LaScO₃ (P3m1)
functional: r²SCAN
a-axis lattice constant: 3.697 angstrom
unit cell dimension c: 5.866 angstrom
density ρ: 5.545 g/cm^3
average nearest-neighbor distance: 2.195 angstrom
experiment: LaScO3 (perovskite, Pnma): density 5.786 g/cm³ (from unit-cell volume)

normal spinel MgIn₂S₄
functional: PBEsol
electron effective mass: 0.38 m0

HgZn₇Se₄S₄ (Pm), +1% biaxial strain in the (001) plane
functional: PBEsol
computed electronic band gap: 1.13 eV

BN (P-6m2), +1% uniaxial strain along [11-20], other dimensions held
functional: GFN1-xTB (tight binding)
remark: without LO-TO splitting
highest optical phonon frequency at Γ: 1232 1/cm
experiment: unstrained BN (hexagonal, AA' stacking, P63/mmc): highest zone-centre phonon 1367 cm⁻¹ (infrared spectroscopy)

Mg₄GeSiO₈ (F-43m)
functional: PBEsol
incompressibility: 176 GPa

CsCl-type PdLi (Pm-3m), -1% biaxial strain in the (001) plane
functional: r²SCAN
D(E) averaged from about 0.2 eV below to about 0.2 eV above EF: 0.295 states/eV per atom
average Fermi velocity: 8.376 10⁵ m/s
strain energy: 0.878 meV per atom
average in-plane normal stress (+ tensile, − compressive): -0.867 GPa

CuNiSe2 (P3m1), +2% biaxial strain in the (0001) plane
functional: r²SCAN
εzz (z normal to the (0001) plane): -1.259 %

PbWO₅ (Pc)
functional: PET-MAD-S 1.6 (machine-learned potential)
remark: without LO-TO splitting
highest optical phonon frequency at Γ: 838 1/cm

Al2AsSb (R3m)
functional: PBEsol
volume per atom: 26.3 Å³/atom

Hf₃ZrO₈ (P-4m2), -3% biaxial strain in the (001) plane
functional: HSE06@PBE
computed direct gap Eg,dir: 6.395 eV

Co₃Ge₂Se₂ (R-3m), -2.4% uniaxial strain along [0001]
functional: PBEsol
a-axis lattice constant: 5.179 angstrom
unit cell dimension c: 12.76 angstrom
density ρ: 8.069 g/cm^3
average nearest-neighbor distance: 2.332 angstrom
d_min(Co–first shell): 2.227 angstrom
maximum first-shell Co–neighbour separation r_max: 2.227 angstrom

Ca₃Co₄Cd₈ (I4/mmm)
functional: PBE
total magnetic moment per atom: 0.00 μ_B/atom

Ag₃Sb (Pm-3m)
functional: PBE
D(E) averaged from about 0.2 eV below to about 0.2 eV above EF: 0.303 states/eV per atom
average Fermi velocity: 10.30 10⁵ m/s

CaPtZnGa (R3m)
functional: PET-OMAD-S (machine-learned potential)
volume per atom: 20.2 Å³/atom

Al₅P₄As (I-4)
functional: PBEsol
min. optical phonon freq. at Γ (imag. as negative): 134.1 1/cm
⟨ε∞⟩: 8.540
static refractive index n(0) averaged over directions: 2.922

Zr₂Cd (I4/mmm)
functional: r²SCAN
D(E) averaged from about 0.2 eV below to about 0.2 eV above EF: 0.790 states/eV per atom
average Fermi velocity: 3.588 10⁵ m/s

AuTe₂Cl (Cmcm), at 2 GPa
functional: WC
remark: doubtful
D(E) averaged from about 0.2 eV below to about 0.2 eV above EF: 0.093 states/eV per atom

Zr₃Ta₃Mo₂Si₄ (Amm2)
functional: PBEsol
formation energy: -0.58 eV per atom

Cs₄InVP₄ (I222), +4.5% shear strain between [010] and [100]
functional: MACE-MPA-0 (machine-learned potential)
strain energy: 3.089 meV per atom
shear stress component: 0.622 GPa

rock-salt HfN (Fm-3m)
functional: optB88-vdW
volume per atom: 11.5 Å³/atom
experiment: volume 11.53 Å³/atom (diffraction)

InGaPSb (Cm), -2.4% uniaxial strain along [001]
functional: PBEsol
strain energy: 2.739 meV per atom
uniaxial stress (tension positive): -1.307 GPa

NaLaHfSnO6 (F-43m)
functional: r²SCAN
volume per atom: 13.3 Å³/atom

cubic perovskite LaAlO₃, +0.8% biaxial strain in the (001) plane
functional: LDA
strain energy: 1.673 meV per atom
average in-plane normal stress (+ tensile, − compressive): 3.297 GPa

NaO₄I (I4₁/a)
functional: HSE06@PBE
computed direct gap Eg,dir: 4.026 eV